Bi2FeAlO6 (space group #146), +3% equibiaxial strain in (0001)
functional: PBEsol
remark: not the ground state
computed band gap: 0.76 eV

ilmenite-type O$_3$SiZn (space group R$\bar{3}$, #148)
functional: PBEsol
computed band gap: 3.85 eV

Na$_2$O$_3$Pt (space group Fddd, #70)
functional: HSE06@PBE
computed band gap: 3.07 eV

Ge$_2$O$_6$Sn (space group C222, #21)
functional: HSE06@PBE
computed band gap: 4.14 eV

Ba10InAl10Bi (space group Pmm2), +0.8% biaxial strain in the (001) plane
functional: r2SCAN
computed band gap: 0.00 eV

AlCuLa$_2$ (space group P4/mmm, #123)
functional: PBE
computed band gap: 0.00 eV

MgN$_2$Si (space group R3m, #160)
functional: LDA
computed band gap: 1.66 eV
experiment: MgN2Si (wurtzite-type superstructure, orthorhombic, Pna21): band gap = 5.6 eV (powder, X-ray absorption and emission spectroscopy)

ordered NiGe$_{0.5}$Si$_{0.5}$ (space group Pmc2$_1$, #26), [001], [010] shear strain component = +2.25%
functional: LDA
computed band gap: 0.00 eV